First-principles data

| formula | symmetry | case | method | mean atomic volume [A^3/atom] | experiment |
|---|---|---|---|---|---|
| tetragonal BaPbTi2S6 | No. 123 | 1/1 superlattice | PBEsol | 21.1 | - |
| tetragonal Cr4BC | No. 127 | 2/2 superlattice | HSE12 | 8.8 | - |
| ScAlO3 | Pm-3m | - | MACE-MPA-0 (machine-learned potential) | 9.6 | ScAlO3 (Pnma): volume 9.30 Å³/atom (283 K, diffraction) |
| orthorhombic Ta3Ti3WIr5 | No. 35 | 1/1 superlattice | HSE06 | 15.4 | - |